Calculated properties

crystal, space group, system, measured, functional, remark, result
TaTcIrGa, No. 131, -, -, r²SCAN, -, density of states within about 0.2 eV of the Fermi energy 0.107 states/eV per atom
CuPbSeF, No. 129, -, -, r²SCAN, -, E_f -1.18 eV/atom
PbN3I, P21/m, -, -, PET-OMAD-S (machine-learned potential), -, mean atomic volume 19.8 Å^3/atom
PdPt3Se8, No. 148, "(0001) biaxial strain, ε = +0.8%", -, HSE06, -, mean atomic volume 19.8 Å^3/atom
VNi2Si3, Fmmm, -, -, PBEsol, -, density of states within about 0.4 eV of the Fermi energy 0.496 states/eV per atom; spin polarization around the Fermi energy -3.48 %; largest atomic spin magnetic moment 0.536 μ_B; total energy with respect to the P-4m2-ordered phase 51.89 meV/atom
Y3GaO6, No. 36, +1.6% strain applied along the [100] axis, -, PET-MAD-S 1.6+D3(BJ) (machine-learned potential), -, "E_strained − E_unstrained 2.268 meV/atom; uniaxial stress (+ tensile, − compressive) 3.449 GPa"
BiPO4, I41/a, -, BiPO4 (P21/m): volume 13.44 Å³/atom (diffraction), CHGNet 0.3.0 (machine-learned potential), -, mean atomic volume 12.1 Å^3/atom
Cu2SiSe3, No. 14, "under biaxial strain of +1.5% in the (001) plane, other dimensions fixed", -, r²SCAN, -, conduction-band effective mass 0.16 m_0
C3H5NSe2, No. 2, at the lattice parameters of C3H5NS2, -, HSE06+D3(BJ), -, theoretical minimum direct band gap 3.032 eV
PbAl2HfO6, Amm2, -, -, HSE06+BSE, -, exciton binding energy (lowest direct state) 0.601 eV; E_X (lowest bright state) 4.197 eV; energy at which optical absorption first reaches 10 per micrometre 4.095 eV; reflectivity at 589 nm 14.05 %; real refractive index (589 nm) 2.199
Cr4NiGaC2, P-6m2, +1.5% uniaxial strain along [11-20], -, r²SCAN+rVV10, -, density of states within about 0.2 eV of the Fermi energy 0.966 states/eV per atom
PbZn2O3, Immm, -, -, r²SCAN, -, theoretical minimum direct band gap 2.270 eV
NbSn2SSe5, P3m1, at 3 GPa, -, r²SCAN+D3(BJ), -, density of states within about 0.2 eV of the Fermi energy 0.253 states/eV per atom
SrCuSeF, P4/nmm, +1.5% biaxial strain in the (001) plane, -, RS-DDH, -, energy at which optical absorption first reaches 10 per micrometre 3.541 eV; reflectivity at 589 nm 17.02 %; real refractive index (589 nm) 2.405; extinction coefficient at 589 nm 0.000; real refractive index (193 nm) 2.149; extinction coefficient at 193 nm 1.188
Ca2TeSe, No. 123, -, -, GW (G0W0 from HSE06), -, theoretical energy band gap 1.48 eV
CaPb2SnTe3S, Pm, -, -, HSE06, -, conduction-band effective mass 0.30 m_0
In3AlGaP2As3, Pm, -0.8% uniaxial strain along [001], -, r²SCAN, -, "hole eff. mass (directional harmonic avg.) 0.154 m_0; E_strained − E_unstrained 0.550 meV/atom; uniaxial stress (+ tensile, − compressive) -0.907 GPa"
BaCdTiSe4, No. 11, "(100) biaxial strain, ε = -1%", -, r²SCAN, -, length of lattice vector a 6.454 angstrom; length of lattice vector b 7.473 angstrom; lattice constant c 8.687 angstrom; mass density 5.013 g/cc; mean nearest-neighbour (NN) spacing 2.547 angstrom; distance from titanium to the closest atom in its first coordination shell 2.385 angstrom
CrPt2Zn, No. 123, -, -, r²SCAN, -, polycrystalline shear wave velocity 2.368 km s⁻¹; elastic Debye temperature θ_D 324.7 K
silicon-III, -, +3% strain applied along the [110] axis, unstrained Si (Ia-3): volume 18.26 Å³/atom (diffraction), PBEsol, -, mean atomic volume 18.4 Å^3/atom
Pt5LiAg2, No. 139, "(001) biaxial strain, ε = +1.5%", -, r²SCAN, -, length of lattice vector a 3.970 angstrom; lattice constant c 15.64 angstrom; mass density 16.14 g/cc; mean nearest-neighbour (NN) spacing 2.719 angstrom; distance from silver to the closest atom in its first coordination shell 2.807 angstrom; longest Ag–neighbour distance in the first coordination sphere 2.894 angstrom
HfTiSSe2Te, Pm, +4.5% shear strain between [001] and [010], -, LDA, -, theoretical energy band gap 0.00 eV
pyrochlore gadolinium stannate, -, +1.8% [110]/[001] shear strain, -, SevenNet-l3i5 (machine-learned potential), -, E_strained − E_unstrained 1.073 meV/atom; σ_shear 1.420 GPa
LaFeIrSi2, C2, -, -, r²SCAN, -, mass density 8.656 g/cc; mean nearest-neighbour (NN) spacing 2.470 angstrom; length of lattice vector a 5.792 angstrom; length of lattice vector b 17.40 angstrom; lattice constant c 5.831 angstrom; angle between the a and c axes of the conventional cell 119.8 deg
Mg2Sc2Li, I4/mmm, -, -, PET-OMat-S (machine-learned potential), -, mean atomic volume 22.3 Å^3/atom
InAl2BP4, No. 8, -, -, MACE-MPA-0 (machine-learned potential), -, mean atomic volume 19.8 Å^3/atom
Na2Nb2Se3O, No. 156, -, -, PBEsol, -, theoretical energy band gap 0.49 eV
Pb5S2SeTe2, No. 107, under 1.5 GPa pressure, -, r²SCAN, -, hole eff. mass (directional harmonic avg.) 0.198 m_0
ZrMo2SiC4, No. 156, "(11-20) biaxial strain, ε = -0.5%", -, HSE06, -, theoretical energy band gap 0.00 eV
Cu2ZnGeS3Te, No. 1, ordered P1 structure with 42% unlike-atom pairs, -, PBEsol, -, total energy with respect to the Cm-ordered phase 5.803 meV/atom
Sr2MnO3, No. 15, "(001) biaxial strain, ε = -2%", -, r²SCAN, not the ground state; doubtful, hole eff. mass (directional harmonic avg.) 4.374 m_0
PbHgZn2Te4, No. 156, -, -, r²SCAN+D3(BJ), -, hole eff. mass (directional harmonic avg.) 0.520 m_0